First-principles data

Calculations on Zr₂I₃Cl (P2₁/m, #11) with r2SCAN+rVV10 yield a formation energy per atom of -1.24 eV/atom.

Calculations on pyrite-type CuS₂ with r2SCAN+rVV10 yield a formation energy per atom of -0.21 eV/atom.

When Cs2AgNbS4 (Fddd) is measured, the volume is 32.21 Å³/atom (diffraction). Calculations on Cs₂AgNbS₄ (Fddd, #70) with r2SCAN+rVV10 yield a mean atomic volume of 31.7 Å3/atom.

With r2SCANh, we obtain for MgZnGe₂P₄ (I-4, #82) a computed minimum direct band gap of 2.15 eV, a mass density of 3.57 g/cc and a signed distance to the hull of all other phases (positive above) of 16 meV/atom.

Calculations on Ni₆SbN₂ (P-31m, #162) with r2SCAN+rVV10 yield a mass density of 7.42 g/cc, a signed distance to the hull of all other phases (positive above) of 261 meV/atom, an E_coh of 4.46 eV/atom and a total DOS at the Fermi energy of 0.82 per eV per atom.

Calculations on BeSiF₆ (R-3, #148) with r2SCAN0 yield a computed minimum direct band gap of 12.87 eV, a mass density of 3.49 g/cc and a signed distance to the hull of all other phases (positive above) of 95 meV/atom.

Calculations on Bi₂Be₂O₅ (C2, #5) with HSE06 yield a computed minimum direct band gap of 2.44 eV.

Calculations on FeAlF6 (Imma) with r2SCAN+U yield a magnetization M of 0.00 Bohr magnetons per atom.

Calculations on Ti₆SnBSb (P-6, #174) (no spin) with r²SCAN yield a mean atomic volume of 16.7 Å3/atom.

Calculations on elpasolite Cs₂KGaF₆ with HSE06 yield a formation energy per atom of -2.94 eV/atom.

Calculations on Ba₃Zr₂O₇ (I4/mmm, #139) with the RPA on formation and cohesion (on PBEsol's orbitals) (remark: from hcp Zr) yield a ΔEf^RPA of -3.44 eV/atom.

Calculations on KNbCl6 (I-4) with r2SCAN+rVV10 yield a mean atomic volume of 28.6 Å3/atom.

Calculations on CaNi2B6 (Immm) (no spin) with PBE yield a rigidity modulus of 111 GPa and a Young's modulus E of 281 GPa.

Calculations on NO₃Br (P2₁/m, #11) with r2SCAN+D4 yield a magnetization M of 0.00 Bohr magnetons per atom.

With vdW-DF3-opt2, we obtain for MoO₂Br₂ (Cc, #9) a magnetization M of 0.00 Bohr magnetons per atom.

With PBE, we obtain for KBiF₄ (I4₁/amd, #141) a formation energy per atom of -2.57 eV/atom.